Sr2BN2F (space group Pnma) by an estimate of Ce³⁺'s light (r2SCAN+U ΔSCF and a learned potential's force constants, scaled to measurement) => estimated photon energy of 5d → 4f emission from trivalent cerium 2.30 eV
GdCN2F (space group Cmcm) by an estimate of Ce³⁺'s light (PBEsol ΔSCF and a learned potential's force constants, scaled to measurement) => estimated photon energy of 5d → 4f emission from trivalent cerium 2.97 eV
GdNaO2 (space group I4_1/amd) by an estimate of Ce³⁺'s light (r2SCAN+U ΔSCF and a learned potential's force constants, scaled to measurement) => estimated photon energy of 5d → 4f emission from trivalent cerium 2.62 eV
ZnCa4O5 (space group I4) by an estimate of Ce³⁺'s light (PBEsol ΔSCF and a learned potential's force constants, scaled to measurement) => estimated photon energy of 5d → 4f emission from trivalent cerium 2.27 eV